DFT results

## wurtzite-stannite Cu₂CdSiS₄
DD-r²SCANH results
calculated band gap: 2.54 eV
experimental value: band gap = 2.52 eV (powder, UV/Vis/NIR diffuse reflectance)

## Heusler TaCo₂Al
mBEEF results
volume: 12.7 Å³ per atom

## ZnAl₂SeS₃ (Cm)
r²SCAN results
lowest optical phonon at the zone centre (negative if imaginary): 114.8 cm⁻¹
mean electronic relative permittivity: 4.966
long-wavelength refractive index (mean over directions): 2.228

## A15 vanadium-gallium (Pm3̄n), fixed V₃Al cell
r²SCAN results
remark: doubtful
largest spin moment on one atom: 0.441 μB

## AlB2-type scandium diboride (P6/mmm), under biaxial strain of +1.6% in the (0001) plane
HSE12s results
remark: without LO-TO splitting
highest zone-center phonon frequency: 795 cm⁻¹

## ZnAl₆SnN₈ (P4̄2m)
PBEsol results
remark: without LO-TO splitting
highest zone-center phonon frequency: 771 cm⁻¹

## CuNb₂Sb₃ (P4̄m2)
PBEsol results
density of states within about 0.2 eV of the Fermi level: 0.576 states/eV per atom

## CoCu₄ (C2/m)
PBEsol+DMFT results
largest lasting moment of a d shell in the paramagnet: 0.917 μB
largest instantaneous moment of a d shell: 1.623 μB
mass enhancement of the quasiparticles: 2.390